Relaxed structures from a DFT study of C on F's site in CaF2 (Fm-3m)

They can include metastable forms and reference structures, such as a clean host or a free molecule. Learned potentials proposed many of the starting structures, and made any amorphous part.

A periodic cell (CCa20F39, charge -3), relaxed in r2SCAN:
60
Lattice="-2.7192 5.4383 8.1575 8.1575 5.4383 2.7192 -8.1575 5.4383 -2.7192" pbc="T T T"
Ca -8.061 5.537 -2.634
C -6.798 6.801 -1.363
Ca -5.536 5.536 -0.092
Ca -2.731 2.746 0
Ca -2.707 8.184 -0.008
F -1.391 4.129 1.318
F -1.346 6.806 1.295
F -4.075 4.042 1.393
F 4.109 4.127 1.392
F 1.357 4.302 1.358
F -4.027 6.824 1.391
F 1.361 6.801 1.357
F 4.066 6.804 1.416
F 1.357 9.3 1.354
F -4.068 9.534 1.387
F -1.4 9.507 1.375
F -6.791 6.78 1.645
Ca 0.089 2.627 2.619
Ca -2.72 5.425 2.679
Ca 2.696 5.421 2.725
Ca -5.428 8.149 2.706
Ca -0.01 8.181 2.693
Ca -2.71 10.892 2.726
F -1.396 6.816 3.945
F -9.481 9.475 4.043
F -1.396 4.122 4.078
F 1.379 4.096 4.116
F -4.079 6.785 4.075
F 1.299 6.797 4.061
F 3.948 6.787 4.111
F 6.509 6.821 4.083
F -6.767 9.507 4.065
F -4.079 9.52 4.075
F -1.391 9.507 4.086
F 1.323 9.473 4.108
F -1.392 12.216 4.127
F -4.079 12.253 4.076
Ca -0.003 5.418 5.421
Ca -2.729 8.149 5.444
Ca 2.683 8.175 5.439
Ca -5.448 10.89 5.425
Ca 0.003 10.856 5.449
Ca -2.683 13.615 5.431
F -1.365 6.783 6.506
F 1.393 6.778 6.745
F -4.13 6.824 6.761
F -6.758 9.505 6.776
F -4.089 9.533 6.763
F -1.378 9.534 6.756
F 4.079 9.52 6.795
F 1.397 9.559 6.79
F -3.949 12.226 6.759
F -1.3 12.236 6.809
F -6.511 12.255 6.791
F 1.395 12.254 6.925
Ca -2.696 10.86 8.145
Ca 2.721 10.863 8.189
Ca 0.009 13.619 8.176
Ca -0.091 8.064 8.251
F 4.074 9.48 9.476

A periodic cell (CCa20F39, charge -1, atomic moments summing to 1 μB), relaxed in r2SCAN with forces of up to 0.25 eV/Å left:
60
Lattice="-2.7192 5.4383 8.1575 8.1575 5.4383 2.7192 -8.1575 5.4383 -2.7192" pbc="T T T"
C -6.799 6.801 -1.362
Ca -2.749 2.729 -0.013
Ca -5.4 5.453 -0.012
Ca -2.69 8.168 0.005
F -1.373 4.096 1.342
F -1.349 6.798 1.342
F -4.059 4.065 1.377
F 4.091 4.098 1.37
F 1.358 4.154 1.356
F -4.057 6.812 1.368
F 1.359 6.801 1.356
F 4.067 6.798 1.369
F 1.359 9.441 1.356
F -4.086 9.516 1.358
F -1.375 9.52 1.374
F -6.797 6.799 1.451
Ca -0.043 2.709 2.704
Ca -2.72 5.446 2.71
Ca 2.694 5.432 2.717
Ca 8.119 5.454 2.726
Ca -5.446 8.154 2.712
Ca 0.003 8.169 2.711
Ca -2.75 10.873 2.724
F -1.375 6.81 4.035
F -1.389 4.104 4.085
F 1.349 4.083 4.086
F -4.079 6.797 4.075
F 1.317 6.8 4.075
F 3.984 6.793 4.083
F 6.571 6.805 4.078
F -9.518 9.512 4.075
F -6.793 9.522 4.072
F -4.079 9.505 4.076
F -1.366 9.523 4.078
F 1.36 9.513 4.077
F -4.079 12.249 4.076
F -1.38 12.229 4.09
Ca -0.012 5.438 5.434
Ca -2.711 8.152 5.439
Ca 2.705 8.167 5.427
Ca -5.409 10.871 5.429
Ca 0.012 10.877 5.434
Ca -2.705 13.605 5.442
F -1.36 6.798 6.7
F -4.1 6.811 6.783
F 1.38 6.79 6.78
F -6.783 9.52 6.778
F -4.07 9.515 6.792
F -1.347 9.521 6.784
F 1.389 9.541 6.783
F 4.078 9.518 6.795
F -6.574 12.243 6.792
F -3.985 12.231 6.787
F -1.319 12.238 6.794
F 1.374 12.248 6.835
Ca 0.042 8.147 8.167
Ca -2.695 10.869 8.152
Ca 2.719 10.884 8.16
Ca -0.003 13.607 8.161
F 4.06 9.503 9.493

A periodic cell (CCa20F39, charge +1, atomic moments summing to 1.2 μB), relaxed in r2SCAN with forces of up to 0.34 eV/Å left:
60
Lattice="-2.7192 5.4383 8.1575 8.1575 5.4383 2.7192 -8.1575 5.4383 -2.7192" pbc="T T T"
F -4.109 4.096 -1.355
C -7.166 6.807 -1.364
F -4.201 6.811 -1.347
Ca -2.744 2.788 -0.063
Ca -5.46 5.415 0.037
Ca -0.018 5.431 0.013
Ca -2.777 8.131 -0.003
F -0.465 1.424 1.282
F -4.093 4.077 1.342
F 1.35 6.797 1.34
F 1.341 9.478 1.296
F -1.395 9.606 1.304
F -1.386 4.016 1.408
F 1.362 4.134 1.427
F 4.071 4.103 1.358
F -4.109 6.787 1.382
F -1.381 6.813 1.352
F -6.827 6.874 1.406
F -4.095 9.496 1.379
Ca -2.736 5.465 2.725
Ca 2.773 5.487 2.724
Ca -0.003 8.169 2.695
Ca -5.438 8.153 2.768
Ca -2.771 10.783 2.78
Ca 0.013 2.995 2.965
F -1.393 12.283 3.922
F -9.475 9.394 3.976
F -4.073 6.789 4.123
F -1.328 6.839 4.073
F 4.332 6.792 4.072
F 1.439 6.851 4.06
F -6.807 9.53 4.107
F -4.094 9.489 4.126
F -1.376 9.517 4.088
F 1.335 9.538 4.061
F -4.122 12.186 4.057
F -1.411 4.195 4.156
F 1.425 4.202 4.179
Ca 2.739 8.175 5.429
Ca -0.017 10.885 5.413
Ca -2.759 13.519 5.37
Ca 0.034 5.513 5.469
Ca -2.72 8.13 5.476
Ca -5.487 10.884 5.453
F -1.404 12.188 6.739
F -1.381 6.742 6.789
F 1.358 6.849 6.808
F -4.085 9.508 6.8
F -1.373 9.503 6.81
F 1.355 9.538 6.764
F 4.074 9.508 6.764
F -4.133 12.201 6.801
F 1.347 12.225 6.8
F -4.115 6.726 6.886
Ca -2.724 16.04 7.899
Ca 0.009 8.222 8.13
Ca 2.697 10.871 8.14
Ca -0.004 13.562 8.132
F 4.017 9.392 9.41
F 1.356 12.267 9.507

A periodic cell (CCa20F39, charge +3), relaxed in r2SCAN:
60
Lattice="-2.7192 5.4383 8.1575 8.1575 5.4383 2.7192 -8.1575 5.4383 -2.7192" pbc="T T T"
F -4.187 6.768 -1.377
C -7.122 6.882 -1.114
Ca -2.68 2.779 -0.109
Ca -5.278 5.207 -0.079
Ca -2.842 8.178 0.011
F -6.995 6.824 0.328
F -3.967 4.063 1.327
F 1.4 9.379 1.313
F 1.236 2.854 1.436
F -1.324 4.135 1.404
F 3.894 4.106 1.363
F 1.334 6.503 1.396
F -4.327 6.799 1.366
F -1.467 6.89 1.37
F -4.07 9.552 1.421
F -1.346 9.65 1.371
F -0.419 1.424 1.498
Ca -2.837 5.6 2.749
Ca 0.005 8.167 2.73
Ca 2.88 5.574 2.825
Ca -5.371 8.276 2.812
Ca -2.713 10.8 2.843
Ca -0.389 3.161 3.118
F 1.352 4.13 4.032
F -9.463 9.409 4.015
F -6.804 9.549 4.047
F 4.431 6.818 4.079
F -1.315 6.879 4.11
F 1.476 6.89 4.07
F 1.381 9.672 4.068
F -4.049 12.238 4.056
F -1.34 12.31 4.101
F -4.107 6.872 4.175
F -4.041 9.522 4.152
F -1.351 9.509 4.162
F -1.621 4.37 4.299
Ca 2.809 8.213 5.408
Ca -5.43 10.879 5.408
Ca 0.041 5.548 5.483
Ca -2.689 8.137 5.532
Ca -0.102 10.793 5.525
Ca -2.852 13.586 5.475
F 1.325 12.258 6.541
F 1.477 6.816 6.729
F -6.738 9.448 6.694
F 1.399 9.555 6.746
F -4.051 9.54 6.798
F 4.033 9.564 6.776
F -1.448 12.211 6.785
F -4.21 12.267 6.805
F -4.037 6.742 6.95
F -1.311 6.764 6.906
F -1.356 9.51 7.021
Ca 0.218 8.14 7.981
Ca -2.676 16.052 7.973
Ca 2.698 10.898 8.138
Ca -2.857 10.988 8.105
Ca 0.014 13.515 8.074
F 3.947 9.476 9.493
F 1.382 12.259 9.463

A periodic cell (CCa20F39, charge -2, atomic moments summing to 0.5 μB), relaxed in r2SCAN with forces of up to 0.26 eV/Å left:
60
Lattice="-2.7192 5.4383 8.1575 8.1575 5.4383 2.7192 -8.1575 5.4383 -2.7192" pbc="T T T"
C -6.798 6.8 -1.362
Ca 0.038 0.076 0.027
Ca -2.748 2.743 -0.004
Ca -5.476 5.514 -0.032
Ca -2.691 8.181 -0.004
F -1.375 4.107 1.33
F -1.346 6.802 1.307
F -4.074 4.056 1.384
F 4.093 4.106 1.38
F 1.359 4.203 1.357
F -4.047 6.823 1.375
F 1.359 6.801 1.357
F 4.065 6.801 1.404
F 1.359 9.399 1.357
F -4.074 9.521 1.371
F -1.379 9.524 1.372
F -6.793 6.786 1.609
Ca 0.029 2.65 2.677
Ca -2.721 5.431 2.688
Ca 2.701 5.424 2.72
Ca -5.429 8.155 2.73
Ca -0.006 8.179 2.697
Ca -2.733 10.884 2.724
F -1.386 6.814 3.961
F -1.387 4.109 4.079
F 1.376 4.079 4.095
F -4.08 6.784 4.076
F 1.31 6.799 4.061
F 3.965 6.789 4.101
F 6.544 6.818 4.082
F -9.492 9.496 4.061
F -6.783 9.518 4.07
F -4.079 9.52 4.076
F -1.376 9.519 4.081
F 1.333 9.496 4.091
F -1.379 12.217 4.109
F -4.079 12.254 4.076
Ca 0 5.422 5.407
Ca -2.728 8.154 5.42
Ca 2.692 8.172 5.435
Ca -5.425 10.883 5.428
Ca -2.692 13.611 5.434
Ca -0.001 10.859 5.463
F -1.367 6.784 6.541
F -4.112 6.823 6.776
F 1.38 6.778 6.762
F -6.779 9.524 6.779
F -4.083 9.521 6.779
F -1.375 9.515 6.777
F 1.388 9.545 6.789
F 4.079 9.519 6.795
F -3.965 12.227 6.769
F -1.311 12.237 6.809
F -6.546 12.254 6.789
F 1.384 12.251 6.908
Ca -2.699 10.862 8.149
Ca -0.03 8.085 8.191
Ca 2.721 10.868 8.18
Ca 0.005 13.616 8.174
F 4.074 9.495 9.485

A periodic cell (CCa20F39, atomic moments summing to 0.5 μB), relaxed in r2SCAN:
60
Lattice="-2.7192 5.4383 8.1575 8.1575 5.4383 2.7192 -8.1575 5.4383 -2.7192" pbc="T T T"
F -4.061 4.063 -1.351
C -6.801 6.798 -1.372
Ca -2.702 2.701 -0.008
Ca -2.743 8.139 -0.013
Ca -5.375 5.368 0.052
F -1.365 6.8 1.346
F -4.096 9.506 1.344
F -1.384 9.504 1.333
F -4.049 4.046 1.376
F -1.37 4.096 1.367
F 1.353 4.107 1.352
F -6.804 6.81 1.377
F -4.079 6.782 1.367
F 1.356 6.798 1.35
F 1.357 9.485 1.351
Ca 2.707 5.439 2.706
Ca -2.722 5.457 2.724
Ca -5.452 8.167 2.711
Ca -0.001 8.162 2.703
Ca -2.724 10.873 2.703
Ca -0.072 2.798 2.778
F -1.392 4.118 4.106
F 1.337 4.1 4.09
F -4.084 6.81 4.069
F -1.363 6.816 4.058
F 1.352 6.803 4.07
F 4.067 6.784 4.066
F 6.765 6.795 4.072
F -9.535 9.506 4.063
F -6.807 9.533 4.081
F -4.083 9.52 4.067
F -1.356 9.535 4.056
F 1.372 9.508 4.073
F -4.083 12.23 4.069
F -1.381 12.26 4.076
Ca -0.005 5.463 5.45
Ca 2.732 8.145 5.424
Ca -2.714 8.169 5.427
Ca -5.438 10.872 5.437
Ca -0.001 10.901 5.408
Ca -2.741 13.583 5.434
F -4.086 6.782 6.772
F -1.362 6.81 6.752
F 1.374 6.82 6.783
F -4.069 9.506 6.794
F -1.343 9.538 6.769
F 4.073 9.52 6.787
F 1.382 9.553 6.752
F -6.767 12.23 6.786
F -4.072 12.222 6.79
F -1.359 12.241 6.788
F 1.354 12.254 6.795
Ca 0.06 8.231 8.08
Ca 2.711 10.894 8.132
Ca -2.716 10.876 8.151
Ca -0.006 13.6 8.154
F 1.358 9.532 9.491
F 4.037 9.485 9.48
F 1.357 12.237 9.51
Ca 5.37 10.804 10.801

A periodic cell (CCa20F39, charge +2, atomic moments summing to 0.6 μB), relaxed in r2SCAN with forces of up to 0.15 eV/Å left:
60
Lattice="-2.7192 5.4383 8.1575 8.1575 5.4383 2.7192 -8.1575 5.4383 -2.7192" pbc="T T T"
F -4.16 6.753 -1.321
C -7.072 6.798 -1.127
Ca -2.724 2.73 -0.097
Ca -5.271 5.194 -0.044
Ca -0.038 5.462 0.016
Ca -2.788 8.138 0.017
F -6.953 6.803 0.333
F 1.393 9.456 1.312
F -1.364 9.615 1.342
F -4.045 3.993 1.364
F -1.469 4.09 1.362
F 1.31 4.124 1.444
F 4.054 4.073 1.386
F -4.299 6.758 1.406
F -1.444 6.83 1.399
F 1.341 6.791 1.36
F -4.076 9.509 1.403
F -0.37 1.376 1.463
Ca 2.769 5.471 2.728
Ca 0.004 8.163 2.722
Ca -2.826 5.528 2.758
Ca -5.365 8.263 2.832
Ca -2.732 10.807 2.802
Ca -0.189 3.222 2.919
F 4.351 6.755 4.044
F -9.46 9.395 3.996
F -1.298 12.345 4
F 1.44 6.827 4.084
F -1.326 6.859 4.123
F -6.786 9.55 4.117
F -1.366 9.514 4.101
F 1.367 9.625 4.08
F -4.073 12.212 4.056
F 1.373 4.091 4.197
F -1.52 4.293 4.213
F -4.105 6.831 4.181
F -4.04 9.526 4.157
Ca -2.778 13.547 5.421
Ca 0.032 5.528 5.522
Ca -2.707 8.125 5.518
Ca 2.73 8.165 5.46
Ca -0.095 10.792 5.479
Ca -5.434 10.892 5.453
F 1.333 12.241 6.533
F -6.748 9.43 6.727
F 1.379 6.851 6.839
F -4.065 9.504 6.818
F 1.327 9.53 6.797
F 4.035 9.521 6.778
F -4.13 12.224 6.827
F -1.412 12.175 6.762
F -4.081 6.704 6.943
F -1.367 6.747 6.908
F -1.381 9.481 6.862
Ca -2.692 16.034 7.952
Ca 2.693 10.843 8.142
Ca 0.005 13.519 8.082
Ca 0.02 8.197 8.173
F 1.354 12.214 9.43
F 4.014 9.42 9.457

A periodic cell (CCa20F39, charge +5), relaxed in r2SCAN with forces of up to 0.11 eV/Å left:
60
Lattice="-2.7192 5.4383 8.1575 8.1575 5.4383 2.7192 -8.1575 5.4383 -2.7192" pbc="T T T"
F -6.694 5.705 -1.511
F -4.279 6.783 -1.329
C -7.286 6.739 -0.932
Ca -2.716 2.776 -0.144
Ca -2.848 8.156 0.016
Ca -4.984 5.253 0.183
F -7.003 6.73 0.379
F 1.267 2.477 1.314
F 3.771 4.122 1.302
F -1.153 9.612 1.32
F -1.136 4.015 1.372
F -1.482 6.819 1.416
F 1.355 6.775 1.356
F -4.025 9.56 1.388
F -3.776 4.025 1.462
F -4.237 6.848 1.478
F -0.449 1.225 1.592
Ca 2.885 5.593 2.804
Ca -0.053 8.062 2.782
Ca -5.338 8.322 2.837
Ca -2.719 10.762 2.828
Ca -2.793 5.608 2.899
Ca -0.41 3.217 3.211
F 1.4 9.644 3.753
F 1.398 4.091 3.996
F -1.31 12.28 4.039
F 1.46 6.843 4.096
F 4.455 6.798 4.056
F -6.827 9.515 4.069
F -1.358 9.461 4.12
F -4.025 12.178 4.066
F -1.311 6.84 4.208
F -4.118 6.884 4.206
F -4.04 9.537 4.177
F -1.606 4.338 4.501
Ca 2.896 8.114 5.401
Ca -5.45 10.854 5.434
Ca -2.713 8.181 5.549
Ca -0.127 10.749 5.457
Ca -2.879 13.498 5.494
Ca 0.071 5.547 5.557
F 1.336 12.218 6.414
F 1.421 9.516 6.545
F 1.526 6.786 6.748
F -6.947 9.423 6.736
F -1.432 12.138 6.719
F 4.056 9.523 6.783
F -4.108 9.568 6.821
F -4.244 12.242 6.844
F -4.118 6.81 6.866
F -1.348 6.739 6.991
F -1.352 9.493 7.036
F -1.401 14.752 7.015
Ca 0.292 8.175 7.886
Ca 2.62 10.876 8.009
Ca 0.077 13.389 7.98
Ca -2.844 11.003 8.111
F 3.757 9.408 9.37
F 1.399 12.228 9.42
Ca 5.206 10.631 10.396

A periodic cell (CCa20F39, charge +4, atomic moments summing to 0.7 μB), relaxed in r2SCAN with forces of up to 0.12 eV/Å left:
60
Lattice="-2.7192 5.4383 8.1575 8.1575 5.4383 2.7192 -8.1575 5.4383 -2.7192" pbc="T T T"
F -4.262 3.954 -1.368
F -6.75 5.4 -1.444
F -4.323 6.756 -1.289
C -6.965 6.704 -1.245
Ca -2.807 2.704 -0.11
Ca -0.06 5.44 0.028
F -6.686 6.997 0.04
Ca -2.809 8.11 0.024
Ca -5.031 5.227 0.236
F -0.093 1.553 1.22
F 1.316 6.941 1.344
F -1.188 9.656 1.349
F 1.319 3.975 1.431
F -1.456 4.07 1.403
F 4.041 4.079 1.353
F -4.043 9.484 1.393
F -3.958 3.906 1.499
F -4.2 6.789 1.512
F -1.459 6.807 1.459
Ca 2.763 5.439 2.734
Ca -0.09 8.05 2.833
Ca -2.748 10.748 2.806
Ca -2.777 5.497 2.887
Ca -5.332 8.282 2.872
Ca -0.213 3.255 2.984
F 1.308 9.702 3.806
F -1.178 12.26 3.845
F 4.332 6.704 4.043
F 1.412 6.795 4.108
F -1.418 9.433 4.104
F -4.04 12.139 4.089
F 1.385 4.076 4.226
F -4.106 6.82 4.207
F -9.531 9.342 4.224
F -6.8 9.498 4.161
F -4.061 9.525 4.204
F -1.345 6.788 4.275
F -1.51 4.223 4.383
Ca -0.124 10.747 5.396
Ca -2.797 13.455 5.435
Ca 2.802 8.037 5.477
Ca -5.472 10.854 5.492
Ca 0.035 5.487 5.625
Ca -2.758 8.149 5.556
F 1.34 12.187 6.428
F 1.361 9.504 6.612
F -1.417 12.113 6.704
F 4.05 9.467 6.797
F -4.184 6.74 6.87
F 1.403 6.82 6.872
F -4.152 9.491 6.869
F -1.39 9.483 6.851
F -4.185 12.175 6.876
F -1.389 6.734 7.113
Ca 2.639 10.822 8.038
Ca 0.067 13.377 7.98
Ca 0.126 8.301 8.054
F 3.875 9.315 9.356
F 1.33 12.161 9.404
Ca 5.192 10.594 10.423

A periodic cell (CCa20F39, charge +5), relaxed in r2SCAN:
60
Lattice="-2.7192 5.4383 8.1575 8.1575 5.4383 2.7192 -8.1575 5.4383 -2.7192" pbc="T T T"
Ca -0.396 5.259 -0.051
Ca -2.635 2.406 0.035
Ca -2.764 7.998 0.127
Ca -0.152 10.364 0.119
Ca -5.41 4.925 0.163
F 2.007 2.726 0.67
F -6.84 6.439 1.049
F -4.142 6.499 1.172
F 3.881 6.695 1.3
F -3.973 3.773 1.392
F -1.289 3.771 1.375
F -1.426 6.574 1.446
F 1.338 9.105 1.441
F 4.096 4.102 1.508
F -4.065 9.24 1.509
F -1.394 9.185 1.486
F 1.19 5.436 1.614
Ca -2.729 5.182 2.744
Ca -5.444 7.83 2.659
Ca -0.181 2.451 2.843
Ca -0.029 7.771 2.812
Ca -2.678 10.595 2.817
Ca 2.864 5.261 3.124
F 1.372 3.705 3.935
F -4.123 6.549 4.037
F -6.737 9.51 3.952
F -1.45 3.747 4.103
F 7.007 6.464 4.139
F 1.404 9.101 4.113
F -4.046 9.191 4.063
F -1.315 9.18 4.075
F -9.509 9.575 4.079
F -4.192 11.971 4.126
F 4.264 6.598 4.189
F -1.38 6.49 4.252
F -1.423 11.956 4.256
F 1.436 6.525 4.395
Ca -0.015 5.009 5.203
Ca 0.065 10.54 5.176
Ca -2.726 7.961 5.391
Ca -5.264 10.472 5.377
Ca 2.854 8.002 5.51
Ca -2.773 13.308 5.54
F -6.982 12.538 5.732
F -8.824 11.456 6.106
F -1.477 9.618 6.746
F 1.12 12.049 6.721
F -4.117 9.152 6.783
F 1.416 9.408 6.832
F -6.765 9.525 6.764
F -4.434 11.991 6.813
F -3.816 6.488 6.856
F -0.398 7.08 6.945
F 4.146 9.263 6.874
F -4.101 14.607 6.874
F -1.533 12.243 7.342
Ca 0.088 13.719 8.061
C -0.135 7.123 8.248
Ca -0.015 10.544 8.168
Ca 2.997 10.619 8.216

A periodic cell (CCa20F39, charge +2, atomic moments summing to 0.6 μB), relaxed in r2SCAN with forces of up to 0.12 eV/Å left:
60
Lattice="-2.7192 5.4383 8.1575 8.1575 5.4383 2.7192 -8.1575 5.4383 -2.7192" pbc="T T T"
F -4.165 3.921 -1.38
F -4.028 6.697 -1.283
F -6.863 5.244 -1.187
C -6.774 6.678 -0.986
Ca -2.723 2.642 -0.034
Ca -0.024 5.48 0.012
Ca -2.71 8.147 0.016
Ca -4.981 5.227 0.187
F -6.79 6.703 0.483
F -1.439 4.181 1.331
F -1.219 9.493 1.342
F 4.048 4.025 1.366
F 1.305 4.148 1.386
F -1.396 6.805 1.436
F 1.357 7.052 1.351
F -4.016 9.529 1.356
F -3.926 3.918 1.516
F -4.112 6.8 1.464
Ca -0.229 2.974 2.716
Ca 2.714 5.423 2.72
Ca -2.67 10.888 2.706
Ca -2.724 5.477 2.844
Ca -0.061 8.079 2.825
Ca -5.325 8.276 2.77
F 4.077 6.75 4.04
F 6.812 6.823 4.045
F 1.459 9.516 3.986
F 1.331 3.959 4.116
F 1.34 6.724 4.117
F -4.098 6.829 4.115
F -6.758 9.509 4.104
F -1.367 9.497 4.07
F -4.02 9.556 4.106
F -4.022 12.209 4.08
F -1.243 12.271 4.067
F -1.416 4.144 4.218
F -1.363 6.798 4.208
F -9.551 9.459 4.265
Ca -0.069 10.761 5.421
Ca -5.398 10.875 5.448
Ca 2.735 8.069 5.476
Ca -2.742 8.172 5.488
Ca -2.735 13.556 5.462
Ca -0.003 5.435 5.552
F 1.38 12.203 6.468
F -4.177 6.797 6.711
F 1.323 9.48 6.738
F -4.123 9.513 6.832
F -1.383 9.491 6.828
F 4.058 9.49 6.811
F -4.068 12.239 6.826
F -1.342 12.162 6.763
F -1.403 6.772 6.944
F 1.361 6.788 6.865
Ca 0.097 13.454 7.999
Ca 2.668 10.824 8.067
Ca 0.016 8.187 8.167
F 3.987 9.472 9.447
F 1.325 12.135 9.407
Ca 5.201 10.866 10.67

A periodic cell (CCa20F39, charge +4, atomic moments summing to 0.7 μB), relaxed in r2SCAN:
60
Lattice="-2.7192 5.4383 8.1575 8.1575 5.4383 2.7192 -8.1575 5.4383 -2.7192" pbc="T T T"
F -4.39 6.762 -1.366
C -7.12 7.014 -1.106
Ca -2.658 2.752 -0.127
Ca -0.153 5.581 -0.051
Ca -5.174 5.125 0.013
Ca -2.898 8.168 0.028
F -6.891 6.777 0.198
F -1.379 9.642 1.345
F 1.383 9.638 1.316
F -0.271 1.363 1.38
F 1.298 2.868 1.383
F -3.856 4.03 1.379
F -1.216 4.063 1.379
F 3.856 4.117 1.36
F 1.335 6.644 1.372
F -4.346 6.783 1.395
F -1.479 6.885 1.399
F -4.11 9.545 1.423
Ca 0.002 8.193 2.739
Ca -2.831 5.626 2.797
Ca 2.873 5.599 2.822
Ca -5.381 8.283 2.849
Ca -2.75 10.757 2.844
Ca -0.413 3.186 3.172
F 1.349 4.102 4.018
F -9.49 9.359 3.993
F -1.291 12.27 4.015
F 4.45 6.802 4.069
F 1.469 6.889 4.07
F -6.827 9.56 4.06
F 1.399 9.673 4.061
F -4.043 12.207 4.057
F -4.103 6.885 4.194
F -1.295 6.9 4.19
F -4.053 9.511 4.181
F -1.355 9.509 4.161
F -1.63 4.39 4.324
Ca 2.85 8.19 5.4
Ca -5.449 10.859 5.413
Ca 0.037 5.555 5.527
Ca -0.114 10.794 5.525
Ca -2.887 13.547 5.455
Ca -2.691 8.154 5.558
F 1.291 12.278 6.538
F 1.506 6.821 6.72
F -6.731 9.421 6.708
F 1.443 9.591 6.685
F -1.483 12.198 6.748
F -4.047 9.55 6.81
F 4.042 9.557 6.778
F -4.292 12.257 6.824
F -4.026 6.72 6.941
F -1.343 9.505 7.037
F -1.295 6.724 7.14
Ca 0.307 8.205 7.912
Ca -2.772 15.946 7.872
Ca 2.684 10.919 8.111
Ca -0.008 13.529 8.081
F 3.86 9.418 9.441
F 1.377 12.26 9.455

A periodic cell (CCa39F77, charge -3), relaxed in r2SCAN:
117
Lattice="-8.1575 5.4383 8.1575 -8.1575 -8.1575 5.4383 8.1575 5.4383 8.1575" pbc="T T T"
F -1.417 -1.412 1.388
Ca -2.709 -0.002 2.721
F -4.032 -4.035 4.036
F -1.392 -1.4 4.101
F -4.096 -1.341 4.101
F -1.408 1.321 4.129
F -4.1 1.373 4.075
F 1.37 1.345 4.361
Ca -2.741 -2.742 5.442
Ca -5.442 0.023 5.446
Ca -0.001 -0.012 5.417
Ca -2.696 2.715 5.414
Ca 2.723 2.715 5.433
Ca -8.065 -8.063 5.531
Ca -5.527 -5.533 5.53
F -6.768 4.05 6.738
C -6.796 -6.798 6.797
F -4.031 -4.029 6.835
F -6.804 -3.798 6.807
F -1.374 -1.368 6.802
F -4.079 -1.339 6.801
F -6.797 -1.241 6.799
F -6.803 1.39 6.791
F -4.066 1.356 6.788
F -1.36 1.354 6.817
F -4.042 4.054 6.759
F -1.341 4.057 6.814
F 1.354 4.073 6.832
F 4.068 4.086 6.826
F 1.356 1.359 6.915
Ca -8.066 -5.534 8.063
Ca -5.436 2.742 8.147
Ca -5.437 -2.741 8.169
Ca -8.158 0 8.157
Ca -2.72 0 8.157
Ca 0.002 2.71 8.179
Ca -2.729 5.436 8.155
Ca 2.714 5.431 8.166
F -6.802 -1.39 9.523
F -4.065 -1.355 9.525
F -1.36 -1.355 9.495
F -9.516 -1.349 9.519
F -6.798 1.242 9.518
F -9.529 1.34 9.515
F -4.08 1.34 9.51
F -1.377 1.366 9.512
F 1.363 1.366 9.546
F -6.805 3.799 9.506
F -4.032 4.032 9.484
F -1.338 4.077 9.53
F 1.359 4.078 9.538
F 4.053 4.069 9.529
F -6.769 -4.053 9.578
F -4.045 -4.054 9.555
F -9.56 -4.038 9.555
Ca -5.529 5.532 10.786
Ca -8.159 -2.752 10.861
Ca -2.697 -2.715 10.9
Ca -10.89 -0.002 10.89
Ca -5.443 -0.021 10.868
Ca -0.001 0.01 10.897
Ca -8.161 2.724 10.872
Ca -2.742 2.742 10.873
Ca 2.72 2.703 10.909
Ca 0.004 5.447 10.884
F -12.181 -1.388 12.185
F -9.492 -1.372 12.225
F -6.802 -1.379 12.238
F -4.103 -1.373 12.236
F -1.41 -1.323 12.188
F -9.505 1.333 12.244
F -6.793 1.323 12.231
F -4.097 1.341 12.215
F -1.392 1.398 12.21
F 1.33 1.42 12.209
F -1.349 4.105 12.231
F 1.367 4.115 12.239
F -1.335 6.81 12.246
F 1.357 6.818 12.238
F -6.827 4.016 12.263
F -4.031 4.036 12.278
F -4.021 6.827 12.29
Ca -8.153 -0.009 13.59
Ca -2.71 0.002 13.594
Ca -5.436 2.734 13.565
Ca -0.003 2.715 13.599
Ca -2.733 5.44 13.582
Ca -0.002 8.189 13.611
F -9.495 1.358 14.942
F -6.797 1.36 14.937
F -4.103 1.371 14.942
F -1.416 1.413 14.927
F -6.792 4.071 14.924
F -1.405 9.475 14.913
F -11.95 -1.357 14.953
F -9.405 -1.363 14.956
F -6.797 -1.359 14.956
F -4.19 -1.359 14.955
F -1.64 -1.357 14.957
F -4.081 4.08 14.967
F -1.369 4.099 14.956
F -4.068 6.795 14.975
F -1.36 6.788 14.956
Ca -10.885 0.003 16.317
Ca -5.444 0.009 16.307
Ca -8.155 2.728 16.293
Ca -2.707 2.706 16.313
Ca -5.44 5.438 16.315
Ca -2.708 8.17 16.318
F -6.805 1.364 17.639
F -6.8 4.081 17.557
F -9.5 1.381 17.659
F -4.09 1.355 17.651
F -4.068 4.081 17.655
F -4.082 6.799 17.665
Ca -5.434 2.722 19.04
F -6.789 4.089 20.11
